Computed values

[DFT (PBEsol)] ordered Cd₀.₅Hg₀.₅Te (11-20) (#160), 9.2 Å film: EA = 4.1 eV
[r2SCAN meta-GGA] ZrNCl, sheet: EA = 4.5 eV
[r2SCAN+rVV10] AuHO2 (Pmn21), sheet, 5 layers (remark: doubtful): EA = 5.4 eV
[vdW-DF-cx] CdS (cadmium sulfide) (#194), (11-20) surface plane, 7.6 Å film: EA = 4.9 eV [measured: CdS (P63mc): electron affinity 4.8 eV (single crystal, photoemission)]
[DFT (PBEsol)] chalcopyrite copper indium sulfide (110) (#122), 5.8 Å film: EA = 4.3 eV [measured: CuInS2 (chalcopyrite, I-42d): electron affinity 4.04 eV]
[PBE+D3] indium gallium oxide InGaO₃ (#148), (0001) surface plane, 9.4 Å film: EA = 4.5 eV
[PW91] wurtzite magnesium selenide (11-20), 10.5 Å film: EA = 3.5 eV
[PBE+D3(BJ)] BiInSb₄Te₉ (#8), free-standing 2D crystal, 1 layer (remark: doubtful): EA = 4.5 eV
[DFT-LDA] ordered Ga₀.₅Al₀.₅N (100) (#31), 9.5 Å film: EA = 3.9 eV
[DFT (PBEsol)] 2H-molybdenum ditelluride (#194), free-standing 2D crystal, 1 layer: EA = 3.8 eV [measured: MoTe2 (P63/mmc): electron affinity 4.14 eV (film, 5.6 nm, UPS valence edge combined with the Tauc gap)]
[DFT-LDA] Sc₂F₃Br₃ (#146), free-standing 2D crystal, 5 layers (remark: doubtful): EA = 3.7 eV
[vdW-DF] α-cristobalite germanium dioxide (001) (#92), 7.2 Å film: EA = 5.7 eV
[DFT (PBE)] lanthanum copper oxide LaCuO₂, thin film exposing the (11-20) face, about 8 Å thick: EA = 1.6 eV
[PBE0@PBE] cubic aluminum arsenide (110), 10.1 Å film: EA = 4.0 eV [measured: AlAs (zincblende, F-43m): electron affinity 3.5 eV (298 K)]
[PBE+D3(BJ)] rock-salt LiCl (Fm-3m), (110) surface, 3.6 Å film: EA = 1.8 eV
[HSE06@PBE] B1 yttrium nitride (001), 12.1 Å film: EA = 2.6 eV
[r2SCAN meta-GGA] ordered AlP₀.₆As₀.₄ (010) (#44), 9.8 Å film: EA = 4.5 eV
[r2SCAN meta-GGA] SnO (Pmn21), sheet, 1 layer: EA = 2.8 eV [measured: SnO (P4/nmm): electron affinity 3.8 eV (printed film about 4 nm thick, UPS)]
[r2SCAN+D3(BJ)] In4Te2SeS (Cm), sheet, 2 layers (remark: doubtful): EA = 4.2 eV
[HSE06@PBE] ordered Ge₀.₅Si₀.₅P (#8), free-standing 2D crystal, 3 layers (remark: doubtful): EA = 4.0 eV
[r2SCAN+rVV10] trigonal lithium niobate (11-20), 5.1 Å film: EA = 2.6 eV [measured: LiNbO3 (R3c): electron affinity 1.5 eV]
[PBE0@PBE] ordered Ge₀.₅Si₀.₅O₂ (110) (#20), 5.0 Å film: EA = 3.2 eV
[DFT (PBEsol)] wurtzite zinc selenide (11-20), 8.0 Å film: EA = 3.7 eV [measured: ZnSe (F-43m): electron affinity 4.1 eV]
[DFT (PBE)] LiNbO3-type magnesium metasilicate (11-20), 9.8 Å film: EA = 3.1 eV